DFT results

In the lab, unstrained Cu2ZnSnS4 (I-4) shows a volume of 20.02 Å³/atom (293 K, diffraction).
Task: estimate the BEEF-vdW result for kesterite Cu2ZnSnS4 (biaxial ε∥ = +0.8%, (110) plane).
Answer: volume 21.1 Å³/atom

Q: What does rVV10 give for Fe7Ni2 [No. 164]?
A: The density of states within about 0.2 eV of the Fermi level is 1.163 states/eV per atom, the spin polarisation near the Fermi level is -67.54 %, the shear modulus (Hill average) is 72.41 GPa, the Young's modulus (Hill average) is 191.0 GPa, the elastic constant C11 is 306.6 GPa and the elastic constant C12 is 130.0 GPa.

Task: estimate the DFT-HSE06 result for BaCa2NP [No. 123] (under 3 GPa pressure).
Answer: volume 23.4 Å³/atom

Task: estimate the r2SCAN-L result for GaAs5 [No. 9] (under 2 GPa pressure).
Answer: density of states within about 0.4 eV of the Fermi level 0.300 states/eV per atom

Task: estimate the DFT-r2SCAN result for AgCuAl [Imma] (on the lattice of PtCuAl).
Answer: mean distance to the nearest neighbour 2.496 Å and mean distance from the Ag site to its 16 nearest neighbours 2.877 Å

Task: estimate the r2SCAN+rVV10 result for TaIr [Pnma].
Answer: formation energy -0.62 eV/atom

Task: estimate the DFT-r2SCAN result for Hf3TiAu6 [No. 38].
Answer: density 15.95 g/cm³, mean distance to the nearest neighbour 2.851 Å, lattice constant a 4.941 Å, lattice constant b 4.942 Å, lattice constant c 15.05 Å and mean distance from the Au site to its 10 nearest neighbours 2.912 Å

Q: What does SevenNet-l3i5 (machine-learned potential) give for MgLaNi2Ga2 [P-3m1] (+2.4% biaxial strain in the (0001) plane)?
A: The energy relative to the unstrained cell is 10.38 meV/atom and the mean in-plane stress, positive in tension is 3.779 GPa.

Task: estimate the r2SCAN+D3(BJ) result for AsOFCl2 [No. 14].
Answer: volume 22.3 Å³/atom

Q: What does vdW-DF3-opt2 give for PbCd2SeTe2 [P3m1] (at 2 GPa)?
A: The volume is 34.6 Å³/atom.

Q: What does rMS-RPBEl give for Sc4Mn4PbSi3 [No. 107] (AFM stacking of FM (101) layers)?
A: The density of states within about 0.4 eV of the Fermi level is 0.713 states/eV per atom and the largest spin moment on one atom is 1.785 μB.

Q: What does SCAN0 give for Ca4Bi4O8IBr3 [No. 8]?
A: The calculated band gap is 5.10 eV.

Task: estimate the DFT-PBEsol result for Sc2Nb2Fe2SiGe3 [No. 8] (biaxial ε∥ = +1.5%, (100) plane).
Answer: volume 15.8 Å³/atom

Task: estimate the PET-OMat-S (machine-learned potential) result for TiZr15 [No. 221].
Answer: formation energy 0.10 eV/atom

Task: estimate the AM05 result for L12 Pt3Al (biaxial ε∥ = -1%, (111) plane).
Answer: density of states within about 0.2 eV of the Fermi level 0.671 states/eV per atom and mean Fermi velocity 3.874 10⁵ m/s

Task: estimate the DFT-PBEsol result for LaGaN2 [P3121].
Answer: mean electron effective mass 0.92 m_e